{"formula": "cubic potassium fluoride", "sg": "Fm3̄m", "case": "at the r²SCAN equilibrium geometry", "xc": "QSGW", "calculated least direct gap [eV]": 13.15, "expt.": "band gap = 10.8 eV"}
{"formula": "cubic Ca₃Fe₂Si₃O₁₂", "sg": "Ia3̄d", "xc": "revPBE", "volume [Å³ per atom]": 12, "expt.": "volume = 10.97 Å³/atom (293 K, diffraction)"}
{"formula": "CdO", "sg": "Fm-3m", "xc": "optB88-vdW", "energy of formation [eV per atom]": -1.2, "expt.": "formation enthalpy = -258.4 kJ/mol, or -1.339 eV/atom (298 K, Kubaschewski thermochemical tables)"}
{"formula": "tetragonal EuIrGe₃", "sg": "I4mm", "xc": "RPBE", "spin moment of Eu [μB]": 6.72}
{"formula": "H-phase Ti₂AlC", "xc": "LAK", "isotropic shear modulus [GPa]": 126, "isotropic Young's modulus [GPa]": 295, "isotropic Poisson's ratio": 0.168, "elastic constant C11 [GPa]": 328, "elastic constant C12 [GPa]": 65.1, "elastic constant C13 [GPa]": 62.6, "expt.": "shear modulus = 118 GPa, Young's modulus = 277 GPa (MAX phase), Poisson's ratio = 0.19"}
{"formula": "La2O2Te", "sg": "I4/mmm", "xc": "vdW-DF-cx", "lattice constant a [Å]": 4.095, "lattice constant c [Å]": 12.919, "expt.": "a = 4.113, c = 13.08 Å (diffraction)"}
{"formula": "monoclinic tungsten dioxide", "xc": "HSE06+D3", "spin moment of W [μB]": 0.00}
{"formula": "double perovskite barium nickel tungstate", "xc": "HSE06", "calculated least direct gap [eV]": 4.72, "expt.": "band gap = 3.2 eV (powder, UV-visible diffuse reflectance)"}
{"formula": "monoclinic KEuGeS₄", "sg": "P2₁", "xc": "BLYP", "remark": "without LO-TO splitting", "top optical phonon [cm⁻¹]": 363}
{"formula": "monoclinic rubidium tetrachloroaurate", "sg": "C2/c", "xc": "optB86b-vdW", "lattice constant a [Å]": 12.195, "lattice constant b [Å]": 5.775, "lattice constant c [Å]": 9.884, "cell angle β [degrees]": 101.34, "expt.": "b = 5.902 Å (crystal structure determination, on the paper's own axes)"}
{"formula": "Bi12TiO20", "sg": "I23", "xc": "r2SCANh", "volume [Å³ per atom]": 16, "expt.": "volume = 16.09 Å³/atom (293 K, diffraction)"}
{"formula": "cubic ytterbium telluride", "sg": "Fm3̄m", "xc": "r2SCAN+D3", "volume [Å³ per atom]": 30, "expt.": "volume = 32.31 Å³/atom (diffraction)"}
{"formula": "forsterite (Mg2SiO4)", "sg": "Pnma", "case": "on the r2SCAN structure", "xc": "G0W0@HSE06", "calculated band gap [eV]": 8.8, "expt.": "optical gap = 7.5 eV (forsterite, single crystal, onset of absorption, possibly excitonic, band gap may be higher, optical transmission)"}
{"formula": "matlockite-type lead fluorobromide", "xc": "MS2", "calculated band gap [eV]": 2.8}
{"formula": "YbB6", "sg": "Pm-3m", "case": "on the r2SCAN structure", "xc": "TASK", "calculated band gap [eV]": 0.0, "expt.": "band gap = 0.3 eV (approximate, B 2p to Yb 5d)"}
{"formula": "monoclinic Ba₆SbB₃S₁₂", "sg": "P2₁/c", "xc": "PBE0", "calculated band gap [eV]": 4.1}
{"formula": "CuSO4·5H2O", "sg": "P-1", "xc": "r2SCAN+U+rVV10", "net moment [μB per atom]": 0.0}
{"formula": "1T-chromium ditelluride", "xc": "LAK", "energy of formation [eV per atom]": -0.3}
{"formula": "scheelite-type sodium periodate", "xc": "HSEsol", "volume [Å³ per atom]": 14, "expt.": "volume = 14.18 Å³/atom (diffraction)"}
{"formula": "scheelite calcium tungstate", "xc": "HSE06+D3", "remark": "the highest of several in any direction", "LO phonon at Γ [cm⁻¹]": 931}
{"formula": "FeSi-type osmium monosilicide", "xc": "r2SCANh", "energy of formation [eV per atom]": -0.5, "expt.": "formation enthalpy = -65.2 kJ/mol (298 K)"}
{"formula": "Ba2BiFeS5", "sg": "Pnma", "xc": "r2SCAN+D4", "remark": "in its own antiferromagnetic order", "net moment [μB per atom]": 0.0}
{"formula": "rhombohedral thorium(IV) nitride", "sg": "R3̄m", "xc": "rVV10", "volume [Å³ per atom]": 18, "expt.": "volume = 16.96 Å³/atom (diffraction)"}
{"formula": "alabandite (manganese sulfide)", "xc": "PBE+D3", "remark": "D3 may have made this false", "lattice constant a [Å]": 5.040, "expt.": "a = 5.223 Å (rock salt)"}
{"formula": "orthorhombic perovskite scandium aluminate", "xc": "r2SCAN+rVV10", "volume [Å³ per atom]": 9, "expt.": "volume = 9.30 Å³/atom (293 K, diffraction)"}
{"formula": "cubic CoSe2", "sg": "Pa-3", "xc": "HSE06", "energy of formation [eV per atom]": -0.4, "expt.": "formation enthalpy = -0.3645 eV/atom (298.15 K, selected mean of calorimetric and electrochemical cell values)"}
{"formula": "rhombohedral CuSiO₃·H₂O", "sg": "R3̄", "xc": "PBE0", "spin moment of Cu [μB]": 0.78}
{"formula": "NaCl-type rubidium bromide", "xc": "LDA", "static permittivity": 5, "expt.": "static permittivity = 4.9"}
{"formula": "Heusler Pd₂ZrAl", "sg": "Fm3̄m", "xc": "HSE06", "energy of formation [eV per atom]": -0.9}
{"formula": "CdI2-type cobalt(II) iodide", "xc": "HSEsol", "volume [Å³ per atom]": 32}
{"formula": "orthorhombic Ag₂Nb(S₂)(P₂S₆)", "sg": "Pnma", "xc": "PBEsol", "lattice constant a [Å]": 12.104, "lattice constant b [Å]": 26.313, "lattice constant c [Å]": 6.742, "expt.": "a = 12.219, b = 26.372, c = 6.752 Å (diffraction, on the paper's own axes)"}
{"formula": "orthorhombic lead hafnate", "sg": "Pbam", "xc": "MS2", "volume [Å³ per atom]": 14, "expt.": "volume = 14.12 Å³/atom (diffraction)"}